{"formula": "Cu2TeSe", "sg": "P-6m2", "case": "-2% biaxial strain in the (0001) plane", "xc": "DFT (PBE)", "N(E) within ~0.2 eV of E_F [states/eV per atom]": 0.579, "E_strain [meV atom⁻¹]": 4.460, "half-trace of the in-plane stress tensor (compression negative) [GPa]": -1.684}
{"formula": "HfMoC2", "sg": "No. 166", "xc": "DFT (PBEsol)", "V/N [Å³/atom]": 11.0}
{"formula": "NiRh2Al5", "sg": "No. 25", "xc": "PET-OMat-S (machine-learned potential)", "softest optical mode frequency at q = 0 (negative if unstable) [cm^-1]": 70.94}
{"formula": "Ruddlesden-Popper Ba2ZrS4", "case": "+0.5% biaxial strain in the (001) plane", "xc": "DFT-LDA", "E_strain [meV atom⁻¹]": 0.639, "half-trace of the in-plane stress tensor (compression negative) [GPa]": 0.748}
{"formula": "Mg2STe", "sg": "No. 156", "case": "-1% biaxial strain in the (11-20) plane", "xc": "MACE-MPA-0+D3(BJ) (machine-learned potential)", "remark": "without LO-TO splitting", "ω_max(Γ) [cm^-1]": 342}
{"formula": "Ba2MgB6O12", "sg": "No. 148", "case": "at 3 GPa", "xc": "DFT (PBE)", "calculated minimum direct energy gap [eV]": 5.821}
{"formula": "MoGeSi", "sg": "No. 107", "case": "+0.75% biaxial strain in the (001) plane", "xc": "DFT (PBEsol)", "E_strain [meV atom⁻¹]": 2.079, "half-trace of the in-plane stress tensor (compression negative) [GPa]": 3.245}
{"formula": "SnBi", "sg": "No. 119", "case": "+1.2% biaxial strain in the (100) plane", "xc": "PET-OMat-S (machine-learned potential)", "E_strain [meV atom⁻¹]": 0.522, "half-trace of the in-plane stress tensor (compression negative) [GPa]": 0.383}
{"formula": "C54 TiSi2", "sg": "Fddd", "case": "-1.5% biaxial strain in the (010) plane", "xc": "optB86b-vdW", "calculated band gap E_g [eV]": 0.00, "experiment": "unstrained TiSi2 (Fddd): band gap = 0 eV (a metal, no gap)"}
{"formula": "Ga2NbSbO8", "sg": "Cm", "case": "on the lattice of Al2NbSbO8", "xc": "DFT (r2SCAN)", "remark": "doubtful", "orientationally averaged effective hole mass (harmonic average) [m_0]": 5.991}
{"formula": "Ti2NbMoS8", "sg": "No. 12", "case": "+1% biaxial strain in the (100) plane", "xc": "CHGNet 0.3.0 (machine-learned potential)", "E_strain [meV atom⁻¹]": 0.837, "half-trace of the in-plane stress tensor (compression negative) [GPa]": 0.732}
{"formula": "NiSi", "sg": "F-43m", "xc": "GFN1-xTB (tight binding)", "V/N [Å³/atom]": 18.0, "experiment": "NiSi (Pnma): volume = 12.10 Å³/atom (diffraction)"}
{"formula": "Al2Te3", "sg": "R3", "case": "+1.5% shear strain between [1-100] and [0001]", "xc": "DFT (PBE)", "remark": "doubtful", "orientationally averaged effective hole mass (harmonic average) [m_0]": 0.478}
{"formula": "NaCa2Ta3O10", "sg": "No. 123", "xc": "B3LYP", "calculated minimum direct energy gap [eV]": 4.403}
{"formula": "silver monoxide", "sg": "No. 131", "case": "+1.6% biaxial strain in the (001) plane", "xc": "DFT (PBEsol)", "softest optical mode frequency at q = 0 (negative if unstable) [cm^-1]": 121.7}
{"formula": "hafnium dioxide", "case": "ultrathin sheet, +2.4% biaxial strain in its plane", "xc": "PET-MAD-S 1.6 (machine-learned potential)", "softest optical mode frequency at q = 0 (negative if unstable) [cm^-1]": 226.5}